Simulation summary

Calculations on ordered Ge₀.₈₇₅Si₀.₁₂₅ in P4̄m2, #115 with HSE06 yield a computed band gap of 0.88 eV.
With r2SCAN, we obtain for Hf3Mn2Ag in P4/mmm a formation energy of -0.03 eV per atom.
Calculations on BiVCl₆ in R3̄, #148 (uniaxial ε_[0001] = +2%, ε⊥ = 0) with LDA yield a net magnetic moment of 0.25 μB per atom.
Calculations on Co₂PdFe₂ in C2/m, #12 with PBEsol yield a density of 9.496 g/cm³, a mean distance to the nearest neighbour of 2.423 Å, a lattice constant a of 9.189 Å, a lattice constant b of 2.783 Å, a lattice constant c of 6.469 Å and a β of the conventional cell of 134.7 °.
Calculations on MoIr₇ in P6̄m2, #187 (same cell size and shape as MoCo₇) with v2-sregTM (remark: doubtful) yield a density of states within about 0.2 eV of the Fermi level of 0.645 states/eV per atom.
Calculations on V₄Au in Fmmm, #69 (same cell size and shape as Ta₄Au) with r2SCAN (remark: doubtful: a control may not isolate what it is meant to, or may not be quite as described) yield a density of states within about 0.2 eV of the Fermi level of 1.218 states/eV per atom.
Calculations on Sr₂SnO₄ in P4₂/ncm, #138 (ε_[001] = +0.5%, uniaxial) with r2SCAN yield a volume of 15.0 Å³ per atom.
Calculations on Fr₅BrClI₃ in P1, #1 (P1 configuration, 40% heteroatomic pairs) with PBEsol yield a formation energy of -1.70 eV per atom.
With PBEsol, we obtain for Li2Al in Immm a computed band gap of 0.00 eV.
With r2SCAN, we obtain for RaIrPtO₆ in P3̄1m, #162 a volume of 15.8 Å³ per atom.
With PBEsol+D3(BJ), we obtain for montroydite (HgO) in Pnma, #62 (ε_[100] = +0.75%, uniaxial) (remark: doubtful: it relaxed to a cell whose proportions differ from the given one's by over 8%) a volume of 14.3 Å³ per atom. Measurements on unstrained HgO (Pnma) find a volume of 16.07 Å³/atom (diffraction).
With HSE06, we obtain for Co2Pt7 in Fmmm a density of states within about 0.2 eV of the Fermi level of 0.464 states/eV per atom, a spin polarisation near the Fermi level of 2.21 % and a largest spin moment on one atom of 2.513 μB.
Calculations on NaAlSiO₄ in I4̄, #82 (same cell size and shape as AgAlSiO₄) with HSE06 yield a computed smallest direct gap of 6.627 eV.
With PBEsol, we obtain for 4H-ZnS in P63mc (+2% uniaxial strain along [0001]) a lowest optical phonon at the zone centre (negative if imaginary) of 49.98 cm⁻¹, a mean electronic relative permittivity of 6.047, a long-wavelength refractive index (mean over directions) of 2.459 and a birefringence (extraordinary less ordinary index) of 0.039. In experiments on unstrained ZnS (cubic, F-43m), the electronic permittivity is 5.13. In experiments on unstrained ZnS (phase not stated), the refractive index is 2.37 (mean index). In experiments on unstrained ZnS (wurtzite, P63mc), the size of the birefringence is 0.004 (single crystal, at 1400 nm).
With SCAN+rVV10, we obtain for Pd8Tl in I4/mmm (on the lattice of Pd8Al) a density of states within about 0.2 eV of the Fermi level of 1.070 states/eV per atom.
Calculations on AlB2-type ZrB₂ with r2SCAN yield a lattice constant a of 3.167 Å, a lattice constant c of 3.552 Å, a density of 6.073 g/cm³, a mean distance to the nearest neighbour of 2.069 Å, a shortest distance from Zr to its first shell of neighbours of 2.549 Å and a longest distance from Zr to its first shell of neighbours of 2.549 Å. Experimentally, ZrB2 (P6/mmm) has a = 3.17, c = 3.53 Å and a density of 6.09 g/cm³ (AlB2 type, X-ray density).